Computed values

* Fe2VAl (P4/mmm): r²SCAN bulk modulus K 191 GPa
* Pd₂I₃Br (P4̄, No. 81): r²SCAN bulk modulus K 15 GPa
* Rb₃LiF₄ (R3̄c, No. 167): r²SCAN+rVV10 bulk modulus K 33 GPa
* Ni₂PdPtO₆ (R3, No. 146): r²SCAN+U bulk modulus K 201 GPa
* titanium dioxide (C2/m, No. 12): r²SCAN bulk modulus K 98 GPa [measured: TiO2 (rutile, P42/mnm): bulk modulus 222 GPa (K' fixed at 4, high-pressure X-ray diffraction)]
* tetragonal TlSe (I4/mcm): r²SCAN+rVV10 bulk modulus K 31 GPa [measured: bulk modulus 26.8 GPa (TlSe type (TlSe I), polycrystal, 298 K, high-pressure X-ray diffraction)]
* TlAlTiSiO₆ (I4₁/a, No. 88): r²SCAN+U bulk modulus K 36 GPa
* In₃GaS₄ (Pm, No. 6): r²SCAN+rVV10 bulk modulus K 35 GPa
* ZnAlNOF₆ (C2/m, No. 12): r²SCAN bulk modulus K 54 GPa
* gamma-indium(III) selenide: r²SCAN+rVV10 bulk modulus K 28 GPa [measured: bulk modulus 28.2 GPa (powder, synchrotron X-ray diffraction to 3 GPa)]
* ZnSb₂ (P4₃2₁2, No. 96): r²SCAN+rVV10 bulk modulus K 45 GPa
* Rb₄NaGaP₂ (Ibam, No. 72): GGA-PBEsol bulk modulus K 6 GPa
* In₄AsSe (P3̄m1, No. 164): r²SCAN bulk modulus K 39 GPa
* Zn₃Mn₅O₈ (R3̄m, No. 166): r²SCAN+U bulk modulus K 172 GPa
* Cu₂MoO₄ (R3̄, No. 148): r²SCAN+U bulk modulus K 45 GPa
* yttrium oxyselenide (P6₃/mmc, No. 194): r²SCAN+rVV10 bulk modulus K 122 GPa